Computed values

At the r2SCAN ΔSCF level, Zr at the Si position in β-silicon nitride (P6₃/m, no. 176) (charge 0, atom: Si with 4 N at 1.68 to 1.74 Å, 3.2 Å from the defect) (remark: such values missed their lab check; the frozen core may make Si's shifts 10 to 20% too large) shows a Si 2p core-level shift relative to the perfect crystal of -0.24 eV, an initial-state term of ΔEB(Si 2p) (defective minus perfect crystal) of -0.22 eV and a screening contribution to the Si 2p binding-energy shift with respect to the pristine crystal of -0.02 eV.

At the optB88-vdW on rev-vdW-DF2 geometries level, an ordered monolayer of the aminosilane C14H16F17NSi (O-H* + R-SiMe2(NMe2) → O-SiMe2R* + HNMe2, R = 1H,1H,2H,2H-perfluorodecyl) on α-quartz SiO₂(0001) slab with a geminal hydroxyl coverage of 9.7 OH/nm² (1.95 molecules per nm², 2 per cell) (remark: not checked against measurements) shows a grafting energy per molecule from the vapour onto the ungrafted surface (favourable when negative) of -1.64 eV.

At the r2SCAN+rVV10 level, the reaction O-H* + GaMe3 → O-GaMe2* + CH4 (first ligand exchange) on hydroxylated α-Al2O3(0001), with 15.3 bridging OH per nm² (1.37 nm² cell) shows a length of the newly formed Ga-O bond in the product of 1.87 Å.

At the r2SCAN meta-GGA level, H_i in a melt-quenched a-InGaZnO₄ model, dT/dt = -270 K/ps during the quench (charge +1, as a hydroxyl whose O is bonded to Zn at 1.95 Å, In at 2.22 Å, Zn at 2.24 Å, with the next O 2.17 Å from H) (remark: a learned potential made the glass; this method's wavenumbers just missed their lab check) shows a harmonic wavenumber of the O–H stretching mode of 3608 1/cm, an O-H bond length of 0.974 Å and a QTAIM charge of H of 0.59 e.

According to HSE06 hybrid DFT, Cd on Sn's site in rutile SnO2 (P42/mnm) has a nearest-neighbor Cd-O distance (charge state 0) of 2.12 Å, a magnitude of the Cd displacement from its lattice site for defect charge 0 of 0.00 Å, a nearest-neighbor Cd-O distance (charge state -1) of 2.15 Å, a magnitude of the Cd displacement from its lattice site for defect charge -1 of 0.00 Å, a nearest-neighbor Cd-O distance (charge state -2) of 2.19 Å and a magnitude of the Cd displacement from its lattice site for defect charge -2 of 0.00 Å.

According to LAK on r2SCAN geometries, an O atom (bonded to 4 In; 2.94 Å from the defect) at an O vacancy holding one H (charge +1; as H on metal; the missing O was bonded to 1 In and 2 Ga; nearest metals Ga at 1.7 Å, In at 2.2 Å, Ga at 2.4 Å, Ga at 2.7 Å and Ga at 3.5 Å) in In-Ga-O in the amorphous phase (In:Ga at. ratio 3:1) (remark: such values missed their lab check; a learned potential made the glass) has a ¹⁷O C_Q of 2.52 MHz.

At the LAK on r2SCAN geometries level, a Zn atom (bonded to 4 O; 1.99 Å from the defect) at an O vacancy (charge +2; the missing O was bonded to 1 In and 3 Zn; nearest metals Zn at 2.0 Å, Zn at 2.0 Å, Zn at 2.3 Å, In at 2.7 Å and In at 3.3 Å) in amorphous In-Zn oxide (In:Zn = 2:1) (remark: such values missed their lab check; a learned potential made the glass) shows a ⁶⁷Zn quadrupole coupling C_Q (eQV_zz/h) of -21.9 MHz.

At the r2SCAN meta-GGA level, an O atom (bonded to 1 In and 2 Ga; to 2 In and 2 Ga without the defect; 2.23 Å from the defect) at an O vacancy (charge +2; the missing O was bonded to 2 Ga and 1 Zn; nearest metals Zn at 2.0 Å, Ga at 2.2 Å, Ga at 2.3 Å, Ga at 2.5 Å and Ga at 3.3 Å) in amorphous multicomponent oxide with In, Ga and Zn cations in a mole ratio of 2:1:1 (remark: such values missed their lab check; a learned potential made the glass) shows a ¹⁷O C_Q of 4.60 MHz and an asymmetry parameter η of the electric field gradient tensor of 0.43.

According to scalar-relativistic r2SCAN, an isolated pair of neutral Cu and Se atoms (lowest electronic state found, the interaction energy over the bare nuclei's repulsion) (remark: not checked against measurements) has a screening function χ at an internuclear separation of 1.2 Å of 0.00302, a screening function χ at an internuclear separation of 1.3 Å of 0.00194, a screening function χ at an internuclear separation of 1.4 Å of 0.00118, a screening function χ at an internuclear separation of 1.5 Å of 0.000635, a screening function χ at an internuclear separation of 1.6 Å of 0.000251 and a screening function χ at an internuclear separation of 1.8 Å of -0.000200.

At the r2SCAN + T-matrix and Boltzmann transport level, Ag at the Si position in 4H-silicon carbide (4H polytype, hexagonal (h) Si site, neutral, 3 unpaired electrons, 1e20 defects/cm³) (remark: this method missed its lab check; leaves out scattering by the defect's spin or reorientation) shows an average phonon-defect scattering rate at 2 THz due to the mass difference only of 0.72 ns⁻¹, an average phonon-defect scattering rate at 3 THz due to the mass difference only of 5.3 ns⁻¹, an average phonon-defect scattering rate at 4 THz due to the mass difference only of 33 ns⁻¹, an average phonon-defect scattering rate at 6 THz due to the mass difference only of 370 ns⁻¹, an average phonon-defect scattering rate at 8 THz due to the mass difference only of 85 ns⁻¹ and an average phonon-defect scattering rate at 12 THz due to the mass difference only of 64 ns⁻¹.

According to r2SCAN+rVV10, TiO₂:Sc (rutile, 2 Sc_Ti + 1 V_O in 8 f.u.) (lowest arrangement found, (110) film clamped to the lattice of SnO2, space group Cm) (remark: not checked against measurements; for one orientation of the dopants) has an effective number of neighbours coordinating scandium of 5.9, a largest deviation of Sc from its ideal lattice site of 0.09 Å and a largest deviation of O from its ideal lattice site of 0.20 Å.

At the RPBE level, CaCo2Si2 (I4/mmm) shows a unit-cell parameter a of 3.9273 Å and a unit-cell edge length c of 10.0031 Å. Experiment gives it a = 3.916, c = 9.918 Å (X-ray diffraction).

At the r2SCAN+rVV10 level, wurtzite-type GaN with beryllium substituted on 16.7% and tin on 16.7% of the cation sites (stress-free, one quasi-random Ga32Be8Sn8N48 cell) (remark: this method missed its lab check) shows an ε∞,⊥ of 5.75 and an ion-clamped dielectric constant parallel to c of 5.96.

According to r2SCAN-D4//ωB97X-D3(BJ), gaseous SnCl (name: tin monochloride) (remark: not checked against measurements) has an IE_v of 7.30 eV, an AIE of 7.24 eV, a vertical electron affinity (VEA) of 1.32 eV, an adiabatic electron affinity EA_ad of 1.45 eV and a vertical photodetachment energy of the anion of 1.53 eV.

At the ωB97X-D3(BJ) level, the addition channel of the gas-phase MoOCl₄ + N₂H₄ reaction leading to Mo(NH₂NH)(OH)Cl₄ shows a Δ‡S at 298 K and 1 bar (singlet PES, referenced to separated reactants) of -185.0 J/(mol K) and a ΔZPE‡ (singlet, relative to separated reactants) of -1.7 kJ/mol.

At the r2SCAN+rVV10//rev-vdW-DF2 level, cyclo[C(CH2CH3)(SiI2)CHCHCHCH] adsorbed on Ni/Si-terminated NiSi(010) (axes b < a < c) (remark: the same calculation in rev-vdW-DF2 missed its lab check; some starts fell apart, so it may be short-lived) shows an E_form using CH₄, SiH₄, HI and H₂ gases as references of 2.89 eV.

At the r2SCAN+rVV10 level, rutile TiO₂ with 4 Ti replaced by Ce in a supercell of 8 formula units (one quasi-random cell, stress-free, space group P1, the ideal rutile cell's axes a ≤ b) (remark: not checked against measurements; the rutile cell is partly reconstructed; the cell is polar, so this may be a frozen ferroelectric's response; undoped rutile TiO2 comes out much too soft; includes local shifts around the defects) shows a point-charge polarization with formal ionic charges of 22.3 μC/cm2.

According to HSE06 on r2SCAN geometries, a metal with a share of the trapped electrons at an O vacancy (charge 0) in amorphous In-Ga-Zn oxide (In:Ga:Zn = 2:3:1) (remark: such values missed their lab check, which had only other elements; a learned potential made the glass; some sites may ionize in a larger cell) has a ¹¹⁵In NMR quadrupolar coupling magnitude abs(C_Q), averaged over 5 In sites of 267 MHz, a smallest absolute ¹¹⁵In quadrupole coupling constant C_Q among 5 sites where the atom is In of 105 MHz, a max abs(C_Q) for ¹¹⁵In over 5 sites where that atom is In of 355 MHz and a ¹¹⁵In NQCC (C_Q) magnitude scatter (1σ, N = 5 In sites) of 96 MHz.

At the HSE06 on r2SCAN+rVV10 geometries level, Al in place of Zr at the 180° domain wall on (100) in polar orthorhombic (Pca21) ZrO2 (with the tetragonal pattern reversed and the polar layers in register, charge -1, defect at (0, 0, 0) of the non-polar parent's cell, one defect per 51 Å² of wall, wall moving with oxygen crossing the cation plane) (remark: not checked against measurements) shows a barrier to domain-wall motion in the defect-free reference, same wall area of 0.079 eV.

At the PBE0-D3(BJ)/SMD//B3LYP-D4 level, the cleavage of the Ge–Si bond by aqueous HF₂⁻ in the Ge(GeH₃)₂(OH)-SiH₃ cluster model of SiGe (3 further explicit waters, etchant at 1 mol/L, an alternative to the lowest path found, associative path) (remark: this method missed its lab check; ωB97M-V's barriers for Ge and SiGe are far above those from measured etch rates) shows a free energy of activation ΔG_act (25 °C, max. rise from reactants or any prior minimum) of 152.7 kJ/mol.

According to harmonic transition-state theory on rev-vdW-DF2, CH₃N(ads) → CH₂N(ads) + H(ads) on the Ru(101̄5) surface (remark: this method missed its lab check on barriers) has a log₁₀ of the forward rate constant kf (s⁻¹) at 200 °C of 7.2, a log₁₀ of the forward rate constant kf (s⁻¹) at 300 °C of 8.2, a log₁₀ of the forward rate constant kf (s⁻¹) at 400 °C of 8.9 and a log10(k_rev/s⁻¹) at 300 °C, per site at unit coverages of 4.9.

At the GGA-PBEsol level, RP-structured Ba₃Hf₂O₇ ((001) film at +2% biaxial strain, space group Cmcm) (remark: not checked against measurements; functionals give different space groups) shows a softest optical mode frequency at Γ (24 atoms per cell, LO-TO splitting not included) of 37 1/cm and an ω_max(Γ) (optical modes, 24-atom cell, no LO-TO splitting) of 756 1/cm.

At the GGA-PBEsol level, wurtzite-type GaN with calcium substituted on 12.5% and titanium on 12.5% of the cation sites (stress-free, one quasi-random Ga36Ca6Ti6N48 cell) (remark: not checked against measurements) shows an electromechanical coupling coefficient k_t² of 3.9 %.

At the r2SCAN-D4//ωB97X-D3(BJ) level, gaseous Cu(CO) (name: carbonylcopper) (remark: not checked against measurements) shows an IE_v of 7.36 eV, an AIE of 7.07 eV and a vertical electron affinity (VEA) of 0.78 eV.